{"formula": "Na11CuC12O12N12", "sg": "#5", "case": "(311) face", "xc": "r2SCAN", "surface energy γ [J/m2]": 0.37}
{"formula": "Co2NiSi", "sg": "#63", "xc": "r2SCAN", "volume [Å³ per atom]": 10.6}
{"formula": "Ga5Al3SiO14", "sg": "#146", "xc": "r2SCAN", "ΔE_f [eV per atom]": -2.55}
{"formula": "PtIn2", "sg": "Fm-3m", "case": "(211) surface", "xc": "r2SCAN", "surface energy γ [J/m2]": 1.09}
{"formula": "CaTb2S4", "sg": "#122", "xc": "r2SCAN", "remark": "4f moments left out", "magnetic moment per atom [μB per atom]": 0.00}
{"formula": "Mg10Sb2Te7", "sg": "#5", "case": "(23-1) face", "xc": "r²SCAN+rVV10", "surface energy γ [J/m2]": 0.52}
{"formula": "Ba4Ag3Si20", "sg": "#161", "xc": "r2SCAN", "mean formation energy of a set of vacancies [eV]": 1.66}
{"formula": "BiB2Se4", "sg": "#126", "xc": "r²SCAN+rVV10", "modulus of rigidity [GPa]": 28, "Young's modulus E [GPa]": 67}
{"formula": "Zr21Si6C6N22", "sg": "#164", "xc": "r2SCAN", "B_0 [GPa]": 253}
{"formula": "Zn5S3F4", "sg": "C2221", "xc": "r²SCAN+rVV10", "ΔE_f [eV per atom]": -1.75}
{"formula": "Li2Ni4O5", "sg": "#164", "xc": "r²SCAN+U+rVV10", "mass per unit volume [g/cc]": 5.73, "energy relative to competing phases [meV/atom]": 10}
{"formula": "SrIn2S4 (strontium thioindate)", "sg": "#62", "xc": "r²SCAN+rVV10", "magnetic moment per atom [μB per atom]": 0.00}
{"formula": "RbMg6AlGe3O13(OH)F", "sg": "P-1", "xc": "r2SCAN", "mass per unit volume [g/cc]": 3.64, "energy relative to competing phases [meV/atom]": 18, "energy of cohesion [eV per atom]": 5.13}
{"formula": "CsKPtTe2S", "sg": "#11", "xc": "r²SCAN+rVV10", "calculated lowest direct bandgap [eV]": 0.82}
{"formula": "Li3Ba3LaSm2O9", "sg": "#20", "xc": "HSE06", "remark": "4f levels left out", "calculated band-gap energy [eV]": 4.39}
{"formula": "Tm3AlO6", "sg": "#14", "xc": "HSE06", "remark": "4f levels left out", "calculated lowest direct bandgap [eV]": 6.92, "bandgap calculated with spin–orbit coupling (SOC) [eV]": 6.88}
{"formula": "Ca3Ag8BeV16O48", "sg": "#1", "case": "(101) face", "xc": "PBEsol", "surface energy γ [J/m2]": 0.45}
{"formula": "Ca2Sc3HfO8", "sg": "#31", "case": "neutral O monovacancy, in the oxygen-rich limit", "xc": "r2SCAN", "E_form [eV]": 6.03}
{"formula": "TiNbAl2", "sg": "I4/mmm", "case": "(213) surface", "xc": "PBEsol", "surface energy γ [J/m2]": 2.18}
{"formula": "ZnCN2 (zinc carbodiimide)", "sg": "#122", "case": "(116) face", "xc": "r2SCAN", "surface energy γ [J/m2]": 0.54}
{"formula": "CaMgHf2O6", "sg": "#137", "xc": "r2SCAN", "volume [Å³ per atom]": 12.0}
{"formula": "Ca7YCu6O12Cl4", "sg": "#38", "xc": "r²SCAN+rVV10", "B_0 [GPa]": 97}
{"formula": "InBi", "sg": "P4/nmm", "xc": "r²SCAN+rVV10", "volume [Å³ per atom]": 30.5, "measured": "volume = 29.88 Å³/atom (diffraction)"}
{"formula": "Mg8Hg6AlRuTe16", "sg": "Cm", "xc": "r²SCAN+rVV10", "largest local moment [μB]": 1.87, "μ_0M_s [T]": 0.00, "energetic preference for ferromagnetism over the lowest-lying alternative ordering [meV per magnetic atom]": -21}